Within r2SCAN, at 300 K with vibrations, VO (Pmmn, No. 59) is found to have a vibrationally corrected r²SCAN volume at room temperature of 9.84 Å^3/atom. Measurements on VO (Fm-3m) find a volume of 8.57 Å³/atom (diffraction). CuGaTeS (Cc) was studied in r2SCAN, where its κ_lat along the a axis at room temperature from the phonon Boltzmann equation in r2SCAN equals 8.01 W/m-K, its lattice thermal cond. κ_latt ∥ b (T = 300 K, r2SCAN, Boltzmann eq.) equals 7.06 W/m-K, its κL along c at room temperature (r2SCAN-BTE) equals 8.65 W/m-K, its r2SCAN BTE mean free path Λ50 at 50% thermal conductivity accumulation at room temperature equals 149.5 nm, its lattice contribution to the thermal conductivity at room temperature (directional average, single isotope per element, r2SCAN + BTE) equals 8.12 W/m-K and its 4ph scattering rate Γ_4ph normalised by the total rate for heat-carrying modes at room temperature (BTE with r2SCAN force constants) equals 11.7 %. Within r2SCAN+rVV10, Tl4SrPbTi2S8 (P2) is found to have a bulk modulus B of 35 GPa. Within r2SCAN, BeSiAsP (Pmm2, No. 25) (temperature: 300) is found to have a κL along c at room temperature (r2SCAN-BTE) of 87.61 W/m-K. Within r2SCAN, ordered Hf₀.₅Zr₀.₅O₂ (P2₁, No. 4) is found to have a shear modulus G of 112 GPa and a modulus of elasticity of 287 GPa. Within r2SCAN+rVV10, ordered BeTe₀.₂₅Se₀.₇₅ (P-43m, No. 215) is found to have an E_form of -0.8 eV atom⁻¹. Cs28HgZn7P14 (R-3) was studied in HSE06, where its E_form equals -0.4 eV atom⁻¹. The (100) surface of BeCd2ZnAs8 (P-1) was studied in r2SCAN+rVV10, where its IP equals 4.5 eV. Within r2SCAN+rVV10, ZrNb₆In (R-3m, No. 166) is found to have an atomic volume of 19 Å^3/atom. ScAlCTe (Pna21) was studied in r2SCAN, where its bulk modulus B equals 70 GPa. Si2OS3 (P-4n2) was studied in r2SCAN+rVV10, where its magnetization M equals 0.0 Bohr magnetons per atom. Sc₉Ti₄N₁₄(10-1) surface (P-1, No. 2) was studied in r2SCAN, where its work function equals 3.5 eV.